Computed values

Compound, Space group, Case, Method, Remark, Volume [Å³/atom], experiment
orthorhombic TaMo3S8, Imm2, +4.5% isotropic strain within the (010) plane, rev-vdW-DF2, -, 19.5, -
monoclinic ordered Hf0.25Ti0.75Si0.75Ge0.25, Pm, -, DFT (PBEsol), -, 15.4, -
monoclinic ScAu2FeO4, C2/m, -1% isotropic strain within the (001) plane, r2SCAN meta-GGA, -, 13.0, -
cubic TiS2, Fd-3m, +0.75% biaxial strain in the (001) plane, DFT (PBE), -, 19.9, unstrained TiS2 (C2/m): volume 39.12 Å³/atom (diffraction)
CuAu-I-type GaAs0.5Sb0.5, -, -, PET-OMAD-S (machine-learned potential), -, 25.5, -
trigonal ordered Ge0.75Si0.25, P3m1, "ε_[1-100] = -2.4%, uniaxial", Tersoff (force field), -, 21.6, -
tetragonal Ca2RuSnO6, I4/m, -, DFT (PBEsol), -, 12.0, -
tetragonal ZnPb3, I4/mmm, -, r2SCAN meta-GGA, -, 27.8, -
cubic CeB6, Pm-3m, -, PET-OMat-S (machine-learned potential), -, 10.0, "volume 10.14 Å³/atom (298 K, diffraction)"
rhombohedral ordered PtGe0.25Si0.75, R3m, -, r2SCAN meta-GGA, -, 15.2, -
InAlPAs, P3m1, -, PBE+D3(BJ), -, 24.0, -
rhombohedral NaInO2, R-3m, "ε_[11-20] = -2%, uniaxial", MACE-MPA-0 (machine-learned potential), -, 12.8, -
FeB-type MnB, -, external pressure of 4.5 GPa, DFT (PBEsol), -, 8.0, MnB (Pnma) at ambient pressure: volume 8.58 Å³/atom (diffraction)
orthorhombic TiGeO4, Cmmm, -, DFT (PBE), -, 10.3, -
cubic SrMgHfTiO6, F-43m, -, AM05, -, 12.5, -
tetragonal Cs2FI, P4/mbm, -, rSCAN, -, 41.5, -
CsCl-type ScRu, -, +0.75% isotropic strain within the (001) plane, DFT (PBEsol), -, 16.0, unstrained ScRu (Pm-3m): volume 16.43 Å³/atom (diffraction)
rhombohedral NaTiO2, R3m, -, r2SCAN meta-GGA, -, 10.6, -
Fe3Ni3AlSb, Amm2, -1.5% biaxial strain in the (001) plane, SevenNet-l3i5 (machine-learned potential), -, 12.4, -
tetragonal ZnPbSe2, P4mm, external pressure of 2 GPa, rVV10, -, 25.5, -
FeSi-type OsSi, P213, -1% biaxial strain in the (111) plane, DFT (PBEsol), -, 13.1, unstrained OsSi (P213): volume 13.22 Å³/atom (diffraction)
cubic Rb2AgCrF6, Fm-3m, -, SevenNet-l3i5 (machine-learned potential), -, 17.1, -
hexagonal Ru3AgS3, P6_3/m, -, PET-MAD-S 1.6 (machine-learned potential), -, 16.5, -
orthorhombic SiO2, Pna2_1, -, BKS (force field), doubtful: it relaxed to a cell whose proportions differ from the given one's by over 8%, 14.9, SiO2 (P3121): volume 12.58 Å³/atom (diffraction)
monoclinic ordered Sn0.125Ge0.125Si0.75, Cm, Cm atomic arrangement with 50% mixed pairs, DFT-LDA, -, 21.3, -
trigonal InGa2PAs2, P3m1, -, optB88-vdW, -, 24.6, -
CoNiGeSi, P21, +2.4% uniaxial strain along [100], DFT (PBE), -, 12.1, -
rhombohedral Ni3Fe, R-3m, external pressure of 3 GPa, SevenNet-0 (machine-learned potential), -, 10.7, Ni3Fe (Pm-3m) at ambient pressure: volume 11.14 Å³/atom (diffraction)
NiAs-type AuSn, -, "ε_[11-20] = +2%, uniaxial", r2SCAN meta-GGA, -, 23.1, unstrained AuSn (P63/mmc): volume 22.35 Å³/atom (diffraction)
cubic ordered InSb0.75As0.25, P-43m, -, DFT (PBE), -, 34.7, -
monoclinic Sn2CGe, Cm, -, DFT (PBEsol), -, 22.0, -
Sb, Pm-3m, at 3 GPa, rSCAN, -, 28.2, Sb (Pm-3m) at ambient pressure: volume 31.55 Å³/atom (diffraction)